Computed values

Q: What does revPBE+D3 give for CaBi2 [Cmcm]?
A: The formation enthalpy is -0.64 eV per atom.

Task: estimate the MS2 result for lorándite TlAsS2.
Answer: formation enthalpy -0.28 eV per atom

Task: estimate the rVV10 result for CsH2PO4 [P21/m].
Answer: formation enthalpy -1.89 eV per atom
When it is measured, the formation enthalpy is -374 kcal/mol (298 K).

Q: What does PET-MAD (a learned potential that was trained on r2SCAN), at its own relaxed structure and not DFT's give for orthorhombic BaH2?
A: The formation enthalpy is -0.66 eV per atom.
As measured, BaH2 (Pnma) has a formation enthalpy of -172 kJ/mol (α, PbCl2 type, 298 K).

Q: What does PET-MAD (a learned potential that was trained on r2SCAN), at its own relaxed structure and not DFT's give for B2 ScRh [Pm-3m, No. 221]?
A: The formation enthalpy is -1.09 eV per atom.
As measured, it has a formation enthalpy of -189 kJ/mol, or -0.9794 eV/atom (powder, direct synthesis calorimetry).

Task: estimate the r2SCAN0 result for diaspore (AlO(OH)).
Answer: formation enthalpy -2.56 eV per atom
When it is measured, the formation enthalpy is -1000 kJ/mol (evaluated fit to measured solubilities and phase equilibria).

Task: estimate the RPBE result for BiPS4 [Ibca, No. 73] (remark: it relaxed far from the starting structure).
Answer: formation enthalpy -0.26 eV per atom

Task: estimate the r2SCANh result for CoSb2O6 [P42/mnm].
Answer: formation enthalpy -1.59 eV per atom

Task: estimate the revTPSS result for chalcopyrite CdGeP2 [I-42d].
Answer: formation enthalpy -0.05 eV per atom
Experimentally, it has a formation enthalpy of -0.252 eV/atom.

Q: What does revTPSS give for orthorhombic Bi2S3?
A: The formation enthalpy is -0.41 eV per atom.
As measured, it has a formation enthalpy of -143.1 kJ/mol, or -0.2966 eV/atom (orthorhombic, 298 K).

Q: What does MACE-MPA-0 (a learned potential that was trained on PBE), at its own relaxed structure and not DFT's give for α-GeSe [Pnma, No. 62]?
A: The formation enthalpy is -0.24 eV per atom.
Experiment gives it a formation enthalpy of -50.3 kJ/mol (298.15 K).

Q: What does optB86b-vdW give for Tl2SeO4 [Pnma, No. 62]?
A: The formation enthalpy is -0.88 eV per atom.
In the lab, it shows a formation enthalpy of -151 kcal/mol, or -0.935 eV/atom (298 K).

Task: estimate the rev-vdW-DF2 result for cubic GaV4Se8.
Answer: formation enthalpy -0.75 eV per atom

Task: estimate the PBE result for SbO2 [Pna21].
Answer: formation enthalpy -1.30 eV per atom
In the lab, it shows a formation enthalpy of -907.5 kJ/mol for Sb2O4 (cervantite, 298.15 K).

Task: estimate the optB88-vdW result for Rb2Zn3(SeO3)4 [P21/c].
Answer: formation enthalpy -1.34 eV per atom

Q: What does PBEsol give for Li2GeO3 [Cmc2_1, No. 36]?
A: The formation enthalpy is -2.02 eV per atom.